Computed values

Crystal, Symmetry, Case, Functional, Remark, Result, lab value
NbRh2Al, P4/mmm, -, DFT (LDA), -, DOS within ~0.2 eV of EF 0.526 states/eV per atom; average vF 5.828 10⁵ m/s, -
ScGa4AlP6, P3m1, -, HISS, doubtful: the cell is unstable against strain in DFT, Voigt–Reuss–Hill shear modulus 17.55 GPa; VRH Young's modulus 49.43 GPa; elastic stiffness coefficient c11 160.1 GPa; elastic stiffness coefficient c12 56.92 GPa; elastic stiffness coefficient c13 47.45 GPa; elastic stiffness coefficient c33 185.8 GPa, -
ilmenite-type ZnGeO3, R-3, -, PBEsol+D3(BJ), -, V/N 10 Å³/atom, -
TiNbAl6, Cmmm, -, DFT (LDA), -, ΔEf -0.4 eV per atom, -
Ga3Al3Sb5As, P3m1, -, DD-RSH-CAM, -, calculated Eg^dir 0.592 eV, -
Ag2Al2STe2Se, C2, -, DFT-PBEsol, -, bulk modulus B0 38 GPa, -
Ag5Al, P4/mmm, at 1.5 gigapascals, DFT-PBEsol, -, V/N 16 Å³/atom, -
SnGe3Si6, I-4m2, -, MACE-MPA-0 (machine-learned potential), without LO-TO splitting, highest optical phonon frequency at Γ 389 cm-1, -
CaCu2Si, P63/mmc, -, DFT-HSE06, -, calculated band-gap energy 0.0 eV, -
Mo6B3C, Amm2, -, DFT-r2SCAN, doubtful: two programs disagree under PBEsol, minimum first-shell coordination distance d_min of C 1.985 Å, -
Re3N, P-6m2, -, HISS, -, lowest optical-branch frequency at the BZ center (negative for an imaginary mode) 140.9 cm-1, -
trigonal LiNbO3, -, at 3 gigapascals, rMS-RPBEl, -, V/N 11 Å³/atom, LiNbO3 (R3c) at ambient pressure: volume 10.62 Å³/atom (diffraction)
Cs2SeI4, I4/mmm, "+3% equibiaxial strain in (001), other strain components zero", DFT-PBEsol, -, E_strain 4.119 meV per atom; ⟨σ∥⟩ (tension positive) 0.405 GPa, -
Ga2AlB2Sb5, R3m, -, DFT-HSE06, doubtful: the gap is so narrow that the bands may be inverted, average electron effective mass 0.19 m0, -
LN-type ZnSnO3, -, -, PBEsol+D3(BJ), -, V/N 11 Å³/atom, -
NaLaTe2, R-3m, -, DFT-HSE06, -, bulk modulus B0 28 GPa, -
Hg2MgSeTe2, Cm, -, r²SCAN+rVV10, -, V/N 32 Å³/atom, -
NaLaAuP, F-43m, -, PET-OMat-S (machine-learned potential), -, ΔEf -0.8 eV per atom, -
4H-SiC, P63mc, at 10 GPa, DFT-PBEsol, -, V/N 10 Å³/atom, SiC (R3m) at ambient pressure: volume 10.34 Å³/atom (diffraction)
RbCsZnO2, I4mm, -, DFT (LDA), -, V/N 23 Å³/atom, -
Ga4Al2N4SbP, Cm, +3% biaxial strain in the (100) plane, DFT-r2SCAN, -, calculated band-gap energy 0.0 eV, -
Y2PdAl6, P-3m1, -, optB88-vdW, doubtful: it includes the strain energy of another functional's geometry, ΔEf -0.6 eV per atom, -
Sn3Ge2S10, P-3m1, (0001)-plane biaxial strain: -0.8%, DFT (LDA), -, V/N 20 Å³/atom, -
LaRh2NiB, P4/mmm, -, r²SCAN+rVV10, -, V/N 15 Å³/atom, -